Simulation summary

## 2H-chromium diselenide, (0001) biaxial strain, ε = +2%
rVV10 results
remark: doubtful: the differences between the cells may be largely numerical noise or rounding; without LO-TO splitting
top zone-centre optical mode: 379 1/cm

## CoNi2Al [R3m]
PBE results
average volume per atom: 11.6 Å³/atom

## Sn₄S₂SeTe [Pm, #6]
rev-vdW-DF2 results
average volume per atom: 27.8 Å³/atom

## tantalum pentoxide [Pmm2, #25]
PBE results
average volume per atom: 12.8 Å³/atom
experiment: Ta2O5 (Pmmm): volume 12.73 Å³/atom (diffraction)

## ordered CdTe₀.₇₅Se₀.₂₅ [P4̄3m, #215]
LDA results
lowest zone-centre optic mode frequency (negative when imaginary): 34.97 1/cm

## chalcopyrite CuInSe2 [I-42d], +0.8% biaxial strain in the (100) plane
PBEsol results
average volume per atom: 24.2 Å³/atom
experiment: unstrained CuInSe2 (I-42d): volume 24.29 Å³/atom (diffraction)

## GeSSe, sheet, +1% biaxial strain in its plane
PBE results
avg. NN distance r_NN: 2.505 Å
thickness between the outermost atoms: 2.891 Å
shortest Ge–neighbor distance in the first coordination shell: 2.477 Å
largest Ge–ligand distance in the first coordination shell: 2.560 Å

## Ga₂Al₃P₃As₂ [R3m, #160], (0001) biaxial strain, ε = -1.5%
PBEsol+D3 results
calculated band gap: 1.02 eV

## ordered W₀.₅Mo₀.₅Si₂ [C2/m, #12], -1.5% [001] uniaxial strain
PBEsol results
average volume per atom: 13.2 Å³/atom

## GeTi2O6 [C2]
PBE results
formation energy per atom: -2.49 eV/atom

## alpha-sodium manganese dioxide
PBE results
remark: not the ground state; doubtful: differences from other cells or methods may come from unequal k-meshes, smearings or other settings
max. atomic spin moment m_s: 3.156 μB
experiment: ordered moment 2.92 μB (for Mn, neutron powder diffraction)

## SrFe₂ZrO₆ [R32, #155]
HSEsol results
magnetization M: 0.00 μ_B/atom

## W₂Sn₂S₃Se₅ [Pm, #6]
PBE+D3(BJ) results
formation energy per atom: -0.30 eV/atom

## TiWN₂ [P6̄m2, #187]
PBEsol results
formation energy per atom: -1.24 eV/atom

## SnSi₃CGe₃ [Pmm2, #25]
PBE results
formation energy per atom: 0.30 eV/atom

## SnBiSbSe₄ [R3m, #160], +1% [0001] uniaxial strain
r2SCAN results
average volume per atom: 27.5 Å³/atom

## Au4N3Cl3 [C2], +1% uniaxial strain along [010]
PBEsol results
calculated band gap: 0.45 eV

## Fe2Ge [P63/mmc]
LDA results
magnetization M: 1.07 μ_B/atom

## B1 cesium fluoride, at 4 GPa
LDA results
average volume per atom: 22.7 Å³/atom
experiment: CsF (Fm-3m) at ambient pressure: volume 27.11 Å³/atom (diffraction)

## CsAuAgCl3 [Ama2], +1.2% biaxial strain in the (001) plane
r2SCAN+D3(BJ) results
calculated band gap: 2.41 eV

## Rb2InFeF6 [Fm-3m]
r2SCAN results
max. atomic spin moment m_s: 4.240 μB

## LaScAlN₃ [I4mm, #107], in the YScAlN₃ lattice
PBE results
remark: doubtful
average DOS within approximately ±0.2 eV of the Fermi level: 0.047 states/eV per atom

## tetragonal chromium monoboride, sheared by +2.25% between the [110] and [001] axes
vdW-DF-C09 results
average DOS within approximately ±0.2 eV of the Fermi level: 0.528 states/eV per atom

## ZrMoN2 [R-3m], +1.5% uniaxial strain along [1-100]
LDA results
calculated band gap: 0.00 eV

## BaSrHfTiO6 [F-43m]
r2SCAN results
average volume per atom: 13.2 Å³/atom

## In₂AlN₂As [Imm2, #44]
r2SCAN results
average volume per atom: 17.2 Å³/atom

## MnFe [Pm3̄m, #221]
PBEsol results
cell length a: 2.772 Å
crystal density: 8.636 g/cm3
avg. NN distance r_NN: 2.401 Å
shortest Fe–neighbor distance in the first coordination shell: 2.401 Å
largest Fe–ligand distance in the first coordination shell: 2.401 Å

## Ta₂Nb₂V₂C₅N [Pm, #6], biaxially strained by +2% in the (001) plane, cell otherwise fixed
PBEsol results
average DOS within approximately ±0.4 eV of the Fermi level: 0.482 states/eV per atom
strain energy per atom: 15.98 meV per atom
average in-plane normal stress (+ tensile, − compressive): 11.45 GPa

## YLuAl₂O₆ [P3̄m1, #164], (0001) biaxial strain, ε = -2.4%
MACE-MPA-0 (machine-learned potential) results
remark: without LO-TO splitting
top zone-centre optical mode: 790 1/cm

## Y₃Ga₂Al₃N₈ [Pm, #6]
r2SCAN results
m_e*: 0.27 m_e

## Nb2C [P-3m1], -0.5% biaxial strain in the (0001) plane
MACE-MPA-0 (machine-learned potential) results
lowest zone-centre optic mode frequency (negative when imaginary): 154.6 1/cm

## GaS [P-6m2], on the lattice of GaSe
HSE06@PBE results
calculated band gap: 1.58 eV
experiment: unstrained GaS (β): band gap 2.5 eV (indirect)